First-principles data

AgCd2GaSe4 in I-42m, tetragonal | r2SCAN meta-GGA | calculated band gap 0.9 eV; vs experimental value: AgCd2GaSe4 (phase not stated): band gap = 1.74 eV (77 K, approximate value)
ordered Mg0.75Cd0.25O in C2/m, monoclinic | HLE17 | calculated band gap 3.3 eV
Pb2O3 in P21/c, +3% uniaxial strain along [100], other dimensions held | r2SCAN+rVV10 | calculated band gap 1.4 eV
NaRbTe in P-62m | DD-RSH-CAM | calculated band gap 2.2 eV
AgCoSeS in Cm, monoclinic | MVS | calculated band gap 0.3 eV
Hf2SSe2Te in Pm, monoclinic | vdW-DF3-opt2 | calculated band gap 0.0 eV
Fr3LuF6 in I4/m | HSE06 hybrid DFT | calculated band gap 7.3 eV
Ca2Y2AgAuTe6 in Amm2, -1% biaxial strain in the (001) plane | HSEsol | calculated band gap 1.2 eV
ScAlPAs in R3m, rhombohedral | B1WC | calculated band gap 1.7 eV
CsKScInCl6 in R3, rhombohedral | HSE06 hybrid DFT | calculated band gap 3.8 eV
CrCuAl in P4/nmm, tetragonal | GGA-PBEsol | calculated band gap 0.0 eV
CuAl4Si in I41/amd | HSE06 hybrid DFT | calculated band gap 0.0 eV
MgCu3B in Amm2 | SCAN | calculated band gap 0.0 eV
ScAgZnAl in F-43m, cubic, (001)-plane biaxial strain: +3% | r2SCAN+rVV10 | calculated band gap 0.0 eV
A15 V3Ir, +2.25% shear, axes [001] and [110] | LAK | calculated band gap 0.0 eV; vs experimental value: unstrained V3Ir (A15, Pm-3n): band gap = 0 eV (a metal, no gap)
SnMo3S5Te3 in P3m1, trigonal | HSE06+D3(BJ) | calculated band gap 0.0 eV
Pb3SeTe2 in C2/c | B3LYP | calculated band gap 1.4 eV
InGa3NSb3 in P3m1 | HISS | calculated band gap 0.0 eV
SnBi2Te4 in R-3m, rhombohedral | HSE06 hybrid DFT | calculated band gap 0.8 eV
Ti2PdCoZn2In2 in P-4m2, tetragonal | DFT-LDA | calculated band gap 0.0 eV
Cs2AuCl in Cmcm, +1.2% biaxial strain in the (001) plane | HSE06 hybrid DFT | calculated band gap 1.0 eV
FeRhNi4 in Amm2, orthorhombic | vdW-DF-C09 | calculated band gap 0.0 eV
YTeI in Pmmn, orthorhombic | DD-r2SCANH | calculated band gap 2.7 eV
CuTaSn in P63/mmc, hexagonal | HISS | calculated band gap 0.0 eV
B3 beryllium sulfide, (110)-plane biaxial strain: -1% | sX-LDA | calculated band gap 3.4 eV; vs experimental value: unstrained BeS (F-43m): band gap = 5.5 eV
gallium(II) sulfide (GaS) in R-3m, rhombohedral, +1.12% shear, axes [1-100] and [0001] | HSE06+D3(BJ) | calculated band gap 2.4 eV; vs experimental value: GaS (3-layer polytype, R-3m): band gap = 2.55 eV (film, room-temperature photoluminescence)
Cd4ZnHgSe6 in Cm, monoclinic | r2SCAN+rVV10 | calculated band gap 0.7 eV
Pd2RhIn3 in P-3m1, trigonal | HSE12s | calculated band gap 0.0 eV
ordered CdS0.5Se0.5 in P-4m2, tetragonal, +4.5% equibiaxial strain in (110), other strain components zero | evGW@r2SCAN | calculated band gap 1.5 eV
TaRuRhNi in Pmmm, orthorhombic | SCAN | calculated band gap 0.0 eV
Ga2In2AlN5 in R-3m, rhombohedral | r2SCAN meta-GGA | calculated band gap 1.6 eV
CuAgCdGeTe4 in I-4, tetragonal | r2SCAN-L | calculated band gap 0.0 eV